Simulation summary

With DFT-HSE06, we obtain for MnFe5Tl4 (space group P4/mmm) (on the lattice of MnFe5Al4) (remark: doubtful: a control may not isolate what it is meant to, or may not be quite as described) a total magnetic moment per atom of 1.61 μB/atom.
With DFT-r2SCAN, we obtain for CrFe2Ni5 (space group I4/mmm) (under biaxial strain of -3% in the (001) plane, other dimensions fixed) (remark: doubtful: it relaxed to a cell whose proportions differ from the given one's by over 8%) a total magnetic moment per atom of 1.51 μB/atom.
With SG4, we obtain for NiAgCu6 (space group Pmm2) (biaxial ε_∥ = +2%, (010) plane) a density of states within about 0.2 eV of the Fermi energy of 0.401 states/eV per atom.
Calculations on 9R-BaSiO3 (under biaxial strain of +1.5% in the (0001) plane, other dimensions fixed) with CHGNet 0.3.0 (machine-learned potential) yield a strain energy E_s of 4.961 meV atom⁻¹ and a mean in-plane normal stress in the tension-positive convention of 4.343 GPa.
With DFT-PBEsol, we obtain for CuAl6 (space group I4/mmm) a density of states within about 0.2 eV of the Fermi energy of 0.359 states/eV per atom.
Calculations on La3Au3Sb4 (space group I-43d) with DFT-PBEsol yield an average volume per atom of 25.5 A^3/atom.
With MACE-MPA-0 (machine-learned potential), we obtain for Mo2Hf2C3 (space group R3m) a Voigt–Reuss–Hill shear modulus of 85.95 GPa, a Young's modulus (Voigt–Reuss–Hill average) of 231.2 GPa, an elastic modulus C11 of 419.4 GPa, an elastic modulus C12 of 168.9 GPa, an elastic modulus C13 of 168.0 GPa and an elastic modulus C33 of 386.2 GPa.
Calculations on As4Te3S3 (space group Cm) with PET-OMAD-S+D3(BJ) (machine-learned potential) yield a formation enthalpy of -0.10 eV/atom.
With mBEEF, we obtain for Ru2PtAl3 (space group P4/mmm) a formation enthalpy of -1.02 eV/atom.
Experiment gives FeSi2 (Cmce) a volume of 12.54 Å³/atom (diffraction). Calculations on β-FeSi2 with PET-OMAD-S (machine-learned potential) yield an average volume per atom of 12.2 A^3/atom.
Calculations on Al3B3Sb4As2 (space group P3m1) with r2SCAN+SOC (remark: doubtful: the gap is so narrow that the bands may be crossed or inverted) yield a calculated minimum direct band gap of 0.038 eV.
With DFT-PBEsol, we obtain for Be2CuScTe4 (space group I-42m) a wavenumber of the lowest-lying optical phonon at the Brillouin zone centre (negative if imaginary) of 60.22 cm-1, a mean electronic dielectric constant ε_∞ of 9.525 and a mean long-wavelength refractive index of 3.086.